First-principles data

Within r2SCAN, trigonal Al2BeCa2Si3 [P3m1] is found to have a volume of 20.4 Å³ per atom.
Within HSE06, orthorhombic Hf2N2Te [Immm] is found to have a volume of 19.1 Å³ per atom.
cubic Ge3HfO12Sr4 [Im-3m] was studied in r2SCAN, where its volume equals 11.7 Å³ per atom.
rhombohedral GaScTe3 [R3m] was studied in r²SCAN+rVV10, where its volume equals 31.2 Å³ per atom.
Within r2SCAN, La3Mg3Ru2 [C2/m] is found to have a volume of 25.8 Å³ per atom.
Within r2SCAN, orthorhombic MgPt2Ti [Pmmn] is found to have a volume of 15.5 Å³ per atom.
Within r2SCAN, Mg2NiIrAl [I4mm] is found to have a volume of 15.0 Å³ per atom.
trigonal C2SbSnTi2V [P3m1] was studied in r2SCAN, where its volume equals 16.0 Å³ per atom.
Within r2SCAN, triclinic AuP31Si8Sn8Zn16 [P1] is found to have a volume of 20.8 Å³ per atom.
In the lab, CO2 (Pa-3) shows a volume of 14.82 Å³/atom (150 K, diffraction). Within rev-vdW-DF2, orthorhombic carbon dioxide (CO2) [Pnma] is found to have a volume of 15.6 Å³ per atom.
Within r2SCAN, Ca4Lu2O7 [Cmcm] is found to have a volume of 13.6 Å³ per atom.
Within HSEsol, triclinic GaMg15NaTe32Zn15 [P1] is found to have a volume of 30.6 Å³ per atom.
orthorhombic K3LiO32Pd24Pr4 [Imm2] was studied in r2SCAN, where its volume equals 12.4 Å³ per atom.
Experimentally, YN (Fm-3m) has a volume of 14.65 Å³/atom (diffraction). B1 yttrium nitride was studied in r2SCAN, where its volume equals 14.7 Å³ per atom.
RhIrCu2 [P4mm] was studied in r2SCAN, where its volume equals 12.8 Å³ per atom.
Within r2SCAN, orthorhombic AlBaLaO4 [P212121] is found to have a volume of 14.9 Å³ per atom.